{"compound": "Zn2Li5", "space_group": "R-3m", "method": "DFT-LDA", "mean atomic volume [Å^3/atom]": 14.7}
{"compound": "wurtzite CdTe", "space_group": "P63mc", "system": "at 3 GPa", "method": "r2SCAN meta-GGA", "mean atomic volume [Å^3/atom]": 33.1, "measured": "CdTe (F-43m) at ambient pressure: volume 34.01 Å³/atom (diffraction)"}
{"compound": "Pd2BaP2", "space_group": "I4/mmm", "method": "DFT-LDA", "mean atomic volume [Å^3/atom]": 18.0}
{"compound": "AlB2-type ZrB2", "space_group": "P6/mmm", "system": "+0.8% uniaxial strain along [11-20]", "method": "DFT (PBE)", "mean atomic volume [Å^3/atom]": 10.3, "measured": "unstrained ZrB2 (P6/mmm): volume 10.18 Å³/atom (diffraction)"}
{"compound": "rock-salt MgSe", "space_group": "Fm-3m", "system": "-1.5% uniaxial strain along [110]", "method": "PET-MAD-S 1.6 (machine-learned potential)", "mean atomic volume [Å^3/atom]": 20.3}
{"compound": "magnesium germanium nitride", "space_group": "P3m1", "system": "+0.75% biaxial strain in the (0001) plane", "method": "AM05", "mean atomic volume [Å^3/atom]": 12.4}
{"compound": "lithium nitrate", "space_group": "R-3c", "method": "DFT (PBEsol)", "mean atomic volume [Å^3/atom]": 9.4}
{"compound": "perovskite AlTi3C", "method": "DFT (PBEsol)", "mean atomic volume [Å^3/atom]": 14.2}